Simulation summary

* ZnSc₂CrO₆ (P1, No. 1): r2SCAN+U cell volume per atom 11.0 Å³/atom
* Ca₂YP (P3m1, No. 156): r2SCAN net magnetic moment μ 0.04 Bohr magnetons per atom
* SrGaO (P2₁/m, No. 11): r2SCAN mass density 5.38 g cm⁻³, formation energy with respect to competing phases 157 meV per atom, cohesive energy (E_coh) 4.34 eV per atom, DOS at the Fermi level 0.08 per eV per atom
* Sr2HfS4 (Pbam): the RPA on the bulk modulus (on r2SCAN's orbitals) RPA bulk modulus 62 GPa
* Si₂CO₆ (I4₁/amd, No. 141): r2SCAN+rVV10 mass density 2.26 g cm⁻³, formation energy with respect to competing phases 20 meV per atom, cohesive energy (E_coh) 6.30 eV per atom
* Cu₂Zn₂MnSnO₆ (Pm, No. 6): r2SCAN+U cell volume per atom 12.6 Å³/atom
* Pt₃AlO₂ (P3m1, No. 156): r2SCAN mass density 14.83 g cm⁻³, formation energy with respect to competing phases 41 meV per atom, cohesive energy (E_coh) 5.81 eV per atom, DOS at the Fermi level 0.69 per eV per atom
* chalcopyrite ZnSnN₂: r2SCAN+rVV10, from the elastic constants polycrystalline P-wave velocity VP 6.09 km s⁻¹, polycrystalline transverse sound velocity 3.22 km s⁻¹, Debye characteristic temperature from elastic data 443 K
* AlNbIrTe5 (P-1): r2SCAN+rVV10 net magnetic moment μ 0.00 Bohr magnetons per atom
* NaLi₃S₂ (P-3m1, No. 164): r2SCAN cell volume per atom 15.8 Å³/atom
* FeNi₆B₃ (P6₃mc, No. 186): PBEsol mass density 8.20 g cm⁻³, formation energy with respect to competing phases 50 meV per atom, DOS at the Fermi level 0.61 per eV per atom
* FeAl (P4/mmm, No. 123): r2SCAN net magnetic moment μ 0.00 Bohr magnetons per atom
* Zr₃N (P6₃22, No. 182): r2SCAN net magnetic moment μ 0.00 Bohr magnetons per atom
* BaYCu₂O₅ (P4/mmm, No. 123): r2SCAN calculated electronic band gap 0.00 eV
* Ca₃MgTcO₆ (R-3c, No. 167): HSE06 calculated direct gap Eg^dir 3.32 eV
* Cu₂Se₃ (P3m1, No. 156): r2SCAN+rVV10 cell volume per atom 20.1 Å³/atom
* BiInNbTe₅ (P3, No. 143): r2SCAN+rVV10 cell volume per atom 32.8 Å³/atom
* Cu2IrO4 (P21): r2SCAN enthalpy of formation -0.78 eV per atom
* Ba₅TeS₄ (R-3m, No. 166): r2SCANh cell volume per atom 35.0 Å³/atom
* NaMgHf3N5 (Cm): r2SCAN enthalpy of formation -1.64 eV per atom
* Mg₃ZnS₄ (P-43m, No. 215): r2SCAN B0 64 GPa
* GeTaS4 (P21/m): r2SCAN+rVV10 enthalpy of formation -0.74 eV per atom
* Bi₂SnO₆ (P-31c, No. 163): HSE06 calculated electronic band gap 2.05 eV
* KOsBeH₇ (P321, No. 150), no spin: r2SCAN enthalpy of formation -0.19 eV per atom
* Na₂NiScO₄ (P-1, No. 2): r2SCAN enthalpy of formation -2.21 eV per atom
* InF (P4/nmm, No. 129): r2SCAN cell volume per atom 19.9 Å³/atom
* Mn₃FeIr₂ (P1, No. 1): r2SCAN mass density 12.24 g cm⁻³, formation energy with respect to competing phases 78 meV per atom, cohesive energy (E_coh) 5.05 eV per atom, DOS at the Fermi level 0.60 per eV per atom
* TiWN₂ (P6₃/mmc, No. 194): r2SCAN cell volume per atom 9.8 Å³/atom
* YMgAuO₃ (C2/m, No. 12): r2SCAN enthalpy of formation -2.38 eV per atom
* Lu₃Cr₂Si₃ (Cmcm, No. 63): r2SCAN net magnetic moment μ 0.00 Bohr magnetons per atom
* AgNbO₄ (P2₁/m, No. 11): r2SCAN calculated electronic band gap 1.22 eV
* antiperovskite Sr₃PbO: r2SCAN+rVV10 cell volume per atom 27.2 Å³/atom; vs observed: volume = 27.32 Å³/atom (diffraction)